Computed values

1. B2 MgAg: r²SCAN volume 18.0 Å3/atom; vs measured: volume = 18.00 Å³/atom (diffraction)
2. antifluorite lithium selenide, +1% biaxial strain in the (111) plane: PBE+D3(BJ) calculated VBM–CBM gap 2.89 eV
3. CuAu-ordered In0.5Ga0.5P (space group P-4m2, tetragonal), -1% biaxial strain in the (001) plane: GFN1-xTB (tight binding) volume 23.8 Å3/atom
4. alpha-Ga2O3 (space group R-3c), at 12 GPa: PET-OMAD-S (machine-learned potential) volume 9.2 Å3/atom; vs measured: Ga2O3 (C2/m) at ambient pressure: volume = 10.44 Å³/atom (273 K, diffraction)
5. tetragonal TiMoC (space group I-4m2, tetragonal): r²SCAN volume 12.9 Å3/atom
6. cubic ZrPtGe (space group F-43m, cubic), -3% uniaxial strain along [110], other dimensions held: SevenNet-l3i5 (machine-learned potential) strain energy per atom 11.57 meV atom⁻¹, uniaxial stress σ (positive in tension) -6.250 GPa
7. CaCd2P2 (space group P-3m1), on the lattice of CaZn2P2: GGA-PBEsol mean nearest-neighbour (NN) spacing 2.539 angstrom, average Cd-site bond length (4 nearest neighbors) 2.542 angstrom
8. hexagonal RuCu (space group P-6m2, hexagonal): PET-MAD-S 1.6 (machine-learned potential) min. optical phonon freq. at Γ (imag. as negative) 118.3 cm-1
9. defect chalcopyrite CdIn2Se4 (space group I-4): HSE calculated VBM–CBM gap 1.81 eV; vs measured: band gap = 1.3 eV (β, indirect, absorption edge)
10. ZrSiC2 (space group P3m1): GGA-PBE ΔHf -0.03 eV per atom
11. tetragonal SnSi5 (space group I-4m2, tetragonal), +1.5% biaxial strain in the (001) plane: GW (G₀W₀@PBE) calculated VBM–CBM gap 0.72 eV
12. hcp cadmium: r²SCAN (remark: doubtful: it relaxed to a cell whose proportions differ from the given one's by over 8%) near-Fermi-level density of states (DOS, window half-width ≈ 0.2 eV) 0.261 states/eV per atom